Computed values

At the r2SCAN meta-GGA level, UFeIr2 in P4/mmm shows a volume of 16.0 Å³/atom.
At the r2SCAN+U level, ScW12Mo11O48 in Cmmm shows a volume of 11.8 Å³/atom.
At the r2SCAN+rVV10 level, Pt3Te2 in R32 shows a volume of 20.9 Å³/atom.
At the r2SCAN meta-GGA level, Tl2WO4 in P-3m1 shows a volume of 20.0 Å³/atom.
At the r2SCAN+rVV10 level, rock-salt YTe in Fm-3m shows a volume of 28.9 Å³/atom. Experiment gives it a volume of 28.30 Å³/atom (diffraction).
According to HSEsol, TiSi2O6 in C2 has a volume of 14.5 Å³/atom.
According to r2SCAN meta-GGA, Sc2Hf3N5 in C2/m has a volume of 11.5 Å³/atom.
According to HSE06 hybrid DFT, Li5Ni5Sn2O12 in C2 has a volume of 9.3 Å³/atom.
At the r2SCAN meta-GGA level, LuMoO4 in P-1 shows a volume of 13.0 Å³/atom.
According to r2SCAN+rVV10, LuPt2Cu3 in R3m has a volume of 14.6 Å³/atom.
At the r2SCAN meta-GGA level, La4Zn2N in C2/m shows a volume of 26.1 Å³/atom.
At the r2SCAN meta-GGA level, ScGa2 in Cmmm shows a volume of 17.7 Å³/atom. As measured, ScGa2 (Imma) has a volume of 18.06 Å³/atom (diffraction).
At the r2SCAN meta-GGA level, SmFe6Ga6 in Immm shows a volume of 14.4 Å³/atom.
According to r2SCAN meta-GGA, YMg5Pd6 in P2/m has a volume of 16.8 Å³/atom.
According to DFT-LDA, Zr3ZnO in Cmcm has a volume of 16.0 Å³/atom.
At the r2SCAN meta-GGA level, NiCo8Rh15S32 in R-3m shows a volume of 16.8 Å³/atom.
According to r2SCAN+U, SrMn(SeO3)2 in P21/c has a volume of 15.9 Å³/atom. Experimentally, it has a volume of 15.74 Å³/atom (298 K, diffraction).
According to HSEsol, Mg8Sn8Sb15Se in C2 has a volume of 33.5 Å³/atom.
According to r2SCAN+rVV10, Ag6Cd2Sn in P-1 has a volume of 18.2 Å³/atom.
At the r2SCANh level, Hg8Zn7NiO16 in C2/m shows a volume of 13.3 Å³/atom.
At the MS2 level, ScNbNi6 in Pmm2 shows a volume of 12.2 Å³/atom.
According to GGA-PBEsol, HfCoP in Pnma has a volume of 13.2 Å³/atom.
At the r2SCAN+rVV10 level, BiSc6S4 in P63/mmc shows a volume of 19.9 Å³/atom.
According to r2SCAN meta-GGA, NdIr2 in Fd-3m has a volume of 18.6 Å³/atom. In experiments on NdIr2 (Fd-3m), the volume is 18.33 Å³/atom (diffraction).